{"formula": "Y3Pd2Zn", "sg": "P4/mmm, tetragonal", "case": "cobalt substitutional on palladium (Co_Pd), substituted fraction x = 1/8", "xc": "r²SCAN", "lattice constant a [Å]": 3.521, "lattice constant c [Å]": 10.40, "mean distance from the doped site to its 14 nearest neighbours [Å]": 3.200, "change in volume per atom [%]": -1.192}
{"formula": "BeCdHgS3", "sg": "P3m1, trigonal", "xc": "r²SCAN", "lattice constant a [Å]": 3.906, "lattice constant c [Å]": 9.882}
{"formula": "SbTeCl", "case": "sheet", "xc": "r²SCAN", "lattice constant a [Å]": 4.175, "height between the outermost atoms [Å]": 3.306}
{"formula": "orthorhombic Cu2CdGeS4", "xc": "r²SCAN", "lattice constant a [Å]": 7.698, "lattice constant b [Å]": 6.537, "lattice constant c [Å]": 6.292, "experimental value": "a = 7.705 Å (powder X-ray diffraction, on the paper's own axes)"}